Formula, Symmetry, Case, Functional, Remark, Result, experimental value
CuZnHgBTe₄, I-4, -, HSE06, -, crystallographic density Dx 6.702 g cm⁻³; mean nearest-neighbour distance 2.440 Å; a-axis lattice constant 6.055 Å; unit-cell edge length c 11.50 Å; average Te-site bond length (first coordination sphere) 2.287 Å, -
AlAu₃O₆, P-1, -, r2SCAN, -, crystallographic density Dx 9.681 g cm⁻³; mean nearest-neighbour distance 1.927 Å; a-axis lattice constant 4.392 Å; lattice parameter b 5.487 Å; unit-cell edge length c 5.487 Å; Al-site bond length averaged over the 6 nearest neighbours 1.903 Å, -
AsSe, C2/c, at 4.5 GPa, r2SCAN+D3(BJ), -, crystallographic density Dx 5.587 g cm⁻³; mean nearest-neighbour distance 2.378 Å; d_min(As–any atom) 2.373 Å, "AsSe (monoclinic, P21/c) at ambient pressure: density 4.811 g/cm³"
MoSn₄C₅, P3m1, -, r2SCAN, -, crystallographic density Dx 6.779 g cm⁻³; mean nearest-neighbour distance 2.130 Å; a-axis lattice constant 3.501 Å; unit-cell edge length c 14.55 Å; Mo-site bond length averaged over the 4 nearest neighbours 2.096 Å, -
Lu6P3As2Bi, C2/m, -, r2SCAN, -, crystallographic density Dx 9.009 g cm⁻³; mean nearest-neighbour distance 2.776 Å; a-axis lattice constant 17.57 Å; lattice parameter b 4.003 Å; unit-cell edge length c 8.094 Å; lattice angle β of the conventional cell 103.5 deg, -
Ir₆CdAl₅, Cmmm, -, r2SCAN, -, crystallographic density Dx 13.87 g cm⁻³; mean nearest-neighbour distance 2.580 Å; a-axis lattice constant 4.280 Å; lattice parameter b 12.86 Å; unit-cell edge length c 6.092 Å; Cd-site bond length averaged over the 8 nearest neighbours 2.692 Å, -
TaCo₄Ti₅, P4/mmm, -, r2SCAN, "doubtful: the cells may be in different spin or electronic states, so their differences needn't come from the stated change", crystallographic density Dx 7.896 g cm⁻³; mean nearest-neighbour distance 2.587 Å; unit-cell edge length c 15.48 Å; Ta-site bond length averaged over the 14 nearest neighbours 2.978 Å, -
LaSnO₂Br, Cm, -, PBEsol, -, crystallographic density Dx 6.005 g cm⁻³; mean nearest-neighbour distance 2.462 Å; a-axis lattice constant 12.81 Å; lattice parameter b 5.677 Å; unit-cell edge length c 10.51 Å; lattice angle β of the conventional cell 126.6 deg, -
BaAlInPo₄, P422, -, r2SCAN, -, crystallographic density Dx 6.628 g cm⁻³; mean nearest-neighbour distance 2.913 Å; a-axis lattice constant 8.850 Å; unit-cell edge length c 7.135 Å, -
In₅Ga₂N₇, R3m, -, r2SCAN, -, crystallographic density Dx 6.691 g cm⁻³; mean nearest-neighbour distance 2.063 Å; a-axis lattice constant 3.433 Å; unit-cell edge length c 59.21 Å; N-site bond length averaged over the 4 nearest neighbours 2.108 Å, -
Ba₂HgP₂, Cmc2₁, -, r2SCAN, -, crystallographic density Dx 5.741 g cm⁻³; mean nearest-neighbour distance 2.868 Å; a-axis lattice constant 4.472 Å; lattice parameter b 17.63 Å; unit-cell edge length c 7.883 Å; Hg-site bond length averaged over the 3 nearest neighbours 2.651 Å, -
Ta₃Pt₃Cu₄, P3m1, -, r2SCAN, -, crystallographic density Dx 15.32 g cm⁻³; mean nearest-neighbour distance 2.703 Å; a-axis lattice constant 2.792 Å; unit-cell edge length c 22.20 Å; Pt-site bond length averaged over the 12 nearest neighbours 2.777 Å, -
BaSrZr₂O₆, Pmm2, -, PBEsol, -, crystallographic density Dx 5.806 g cm⁻³; mean nearest-neighbour distance 2.212 Å; a-axis lattice constant 4.156 Å; lattice parameter b 8.305 Å; unit-cell edge length c 4.172 Å; Zr-site bond length averaged over the 6 nearest neighbours 2.082 Å, -
Na₂ZnBr₂I₂, P1, -, PBEsol, -, crystallographic density Dx 3.436 g cm⁻³; mean nearest-neighbour distance 2.587 Å; a-axis lattice constant 6.333 Å; lattice parameter b 6.454 Å; unit-cell edge length c 7.576 Å; Na-site bond length averaged over the 4 nearest neighbours 2.960 Å, -
Au₃PO₆, Cmmm, -, r2SCAN, -, crystallographic density Dx 9.203 g cm⁻³; mean nearest-neighbour distance 1.968 Å; a-axis lattice constant 8.119 Å; lattice parameter b 11.28 Å; unit-cell edge length c 2.829 Å; P-site bond length averaged over the 8 nearest neighbours 2.311 Å, -
NbVB₂, P2₁/m, P21/m order with 60% unlike pairs, r2SCAN, -, crystallographic density Dx 6.676 g cm⁻³; mean nearest-neighbour distance 2.073 Å, -
Ba₂GeF₈, C2/m, -, r2SCAN, -, crystallographic density Dx 4.388 g cm⁻³; mean nearest-neighbour distance 2.079 Å; a-axis lattice constant 10.41 Å; lattice parameter b 7.821 Å; unit-cell edge length c 4.914 Å; lattice angle β of the conventional cell 109.3 deg, -
Co3AgCu4, Pmm2, -, PBEsol, -, crystallographic density Dx 9.557 g cm⁻³; mean nearest-neighbour distance 2.444 Å; a-axis lattice constant 2.553 Å; lattice parameter b 7.171 Å; unit-cell edge length c 5.115 Å; Co-site bond length averaged over the 12 nearest neighbours 2.528 Å, -
RuNi₃GeSi₃, R3, -, PBEsol, -, crystallographic density Dx 7.604 g cm⁻³; mean nearest-neighbour distance 2.379 Å; a-axis lattice constant 6.387 Å; unit-cell edge length c 8.047 Å; Ni-site bond length averaged over the 13 nearest neighbours 2.604 Å, -
LaYO3, Pm-3m, -, HSE06, -, crystallographic density Dx 5.845 g cm⁻³; mean nearest-neighbour distance 2.317 Å; a-axis lattice constant 4.279 Å; Y-site bond length averaged over the 6 nearest neighbours 2.140 Å, -
Ag₂CdGeSSe₃, Cm, -, HSE06, -, crystallographic density Dx 5.400 g cm⁻³; mean nearest-neighbour distance 2.410 Å; a-axis lattice constant 8.188 Å; lattice parameter b 8.300 Å; unit-cell edge length c 7.290 Å; lattice angle β of the conventional cell 123.8 deg, -
YWF6, Fm-3m, +1% biaxial strain in the (001) plane, r2SCAN, -, crystallographic density Dx 4.207 g cm⁻³; mean nearest-neighbour distance 2.067 Å; minimum first-shell distance around Y 2.171 Å; d_max from Y to its first coordination shell 2.197 Å; out-of-plane strain normal to (001) -0.173 %, -
RuNi2Ga, P4/mmm, -, PBEsol, -, crystallographic density Dx 10.01 g cm⁻³; mean nearest-neighbour distance 2.517 Å; a-axis lattice constant 3.560 Å; unit-cell edge length c 3.772 Å; Ru-site bond length averaged over the 12 nearest neighbours 2.568 Å, -
Fe₂Pt₂PdNi, P4mm, -, PBEsol, -, crystallographic density Dx 14.04 g cm⁻³; mean nearest-neighbour distance 2.629 Å; a-axis lattice constant 2.678 Å; unit-cell edge length c 10.99 Å; Fe-site bond length averaged over the 12 nearest neighbours 2.655 Å, -
Zr₂Nb₃CrN₆, P3m1, -, PBEsol, -, crystallographic density Dx 7.835 g cm⁻³; mean nearest-neighbour distance 2.173 Å; a-axis lattice constant 3.118 Å; unit-cell edge length c 15.04 Å; Zr-site bond length averaged over the 6 nearest neighbours 2.253 Å, -
InMnRh₂, P4/mmm, -, PBEsol, -, crystallographic density Dx 10.48 g cm⁻³; mean nearest-neighbour distance 2.684 Å; a-axis lattice constant 4.338 Å; unit-cell edge length c 3.163 Å; In-site bond length averaged over the 8 nearest neighbours 2.684 Å, -
lead zinc tungstate, Fm-3m, -, r2SCAN, -, crystallographic density Dx 9.818 g cm⁻³; mean nearest-neighbour distance 2.122 Å; a-axis lattice constant 8.010 Å; Zn-site bond length averaged over the 6 nearest neighbours 2.080 Å, -
LuB2C2, P4/mbm, -, r2SCAN, -, crystallographic density Dx 7.535 g cm⁻³; mean nearest-neighbour distance 1.736 Å; a-axis lattice constant 5.307 Å; unit-cell edge length c 3.453 Å; Lu-site bond length averaged over the 16 nearest neighbours 2.661 Å, "a = 5.321, c = 3.447 Å (diffraction)"
Ga₅InP₄Sb₂, Pmm2, -, r2SCAN, -, crystallographic density Dx 4.832 g cm⁻³; mean nearest-neighbour distance 2.428 Å; a-axis lattice constant 4.060 Å; lattice parameter b 12.18 Å; unit-cell edge length c 5.773 Å; In-site bond length averaged over the 4 nearest neighbours 2.570 Å, -
cobalt distannide, Fddd, -, PBEsol, -, crystallographic density Dx 9.168 g cm⁻³; mean nearest-neighbour distance 2.648 Å; a-axis lattice constant 5.215 Å; lattice parameter b 9.586 Å; unit-cell edge length c 17.18 Å; Sn-site bond length averaged over the 4 nearest neighbours 2.703 Å, -
Pb4PtSe2Te3, I4mm, -, r2SCAN, -, crystallographic density Dx 8.711 g cm⁻³; mean nearest-neighbour distance 2.903 Å; a-axis lattice constant 4.368 Å; unit-cell edge length c 31.26 Å; Pt-site bond length averaged over the 6 nearest neighbours 2.917 Å, -
MgMn₆Se₅Te₂, R3m, -, r2SCAN, -, crystallographic density Dx 4.285 g cm⁻³; mean nearest-neighbour distance 2.601 Å; a-axis lattice constant 4.287 Å; unit-cell edge length c 73.32 Å; Mn-site bond length averaged over the 4 nearest neighbours 2.616 Å, -